DFT results

compound, symmetry, case, functional, remark, result, experiment
MoZrN, "P4/nmm, tetragonal", -, r2SCAN meta-GGA, -, "fully quasi-harmonic mean linear thermal expansivity at T = 300 K computed with r2SCAN 6.0 ×10⁻⁶ K⁻¹; proportion of the positive part of the thermal expansion coefficient α at 300 K cancelled by phonons with Grüneisen parameter γ < 0, from the r2SCAN functional 0.00 %; lowest linear thermal expansion coefficient in any direction at 300 K (r2SCAN) 4.1 ×10⁻⁶ K⁻¹; maximum directional CTE α_max (r2SCAN, 300 K) 6.7 ×10⁻⁶ K⁻¹", -
Co2NiS4, "Fd-3m, cubic", -, r2SCAN meta-GGA, -, ρ_calc 5.04 g/cm3; decomposition energy (negative if stable) -2 meV per atom; cohesive energy 4.24 eV/atom; DOS(EF) 0.42 per eV per atom, -
Na2GeS3, "P2_1/c, monoclinic", -, r2SCAN meta-GGA, -, magnetic moment per atom 0.00 Bohr magnetons per atom, -
ordered Bi2Se0.5S2.5, "C2/m, monoclinic", Na interstitial, "the study of a defect (r²SCAN+rVV10, against HSE06's band edges)", -, mid-gap defect formation energy in the most favourable chemical-potential limit -1.04 eV; interstitial formation energy at mid-gap (elemental reference) -3.10 eV, -
InFe3Ge2, "P6/mmm, hexagonal", (0001) surface, r2SCAN meta-GGA, "on the Fe3In side of (0001), next to Fe", "EFS(H2O dissociation, adjacent fragments, r²SCAN) -1.39 eV", -
Au4YSi2, "Cmmm, orthorhombic", (150) surface, r2SCAN meta-GGA, -, E_vac − EF 4.43 eV, -
Hf3ScN4, "C2/m, monoclinic", (101) surface, r2SCAN meta-GGA, -, E_vac − EF 1.92 eV, -
GaZnPS, "R3m, rhombohedral", -, "HSE06 with spin-orbit coupling where it matters, at 300 K", -, hole density-of-states effective mass (HSE06) 0.61 m_e, -
AlFeZr, "Amm2, orthorhombic", (011) surface, r2SCAN meta-GGA, -, γ_surf 2.02 J m-2, -
AlInHgS4, "I-4, tetragonal", -, r²SCAN+rVV10, -, shear modulus 18 GPa; Young modulus 46 GPa, -
SnO, "Cmce, orthorhombic", -, vdW-DF3-opt2, -, cell volume per atom 18.0 A^3/atom, "SnO (P4/nmm): volume 18.13 Å³/atom (296 K, diffraction)"
Ti5Se4, "I4/m, tetragonal", (110) surface, RPBE, -, energy of hydrogen adsorption with the revised Perdew–Burke–Ernzerhof (RPBE) functional 0.03 eV; energy of sulfur adsorption with the revised Perdew–Burke–Ernzerhof (RPBE) functional -1.24 eV; ΔE_H* − ΔE_S* (RPBE) 1.26 eV, -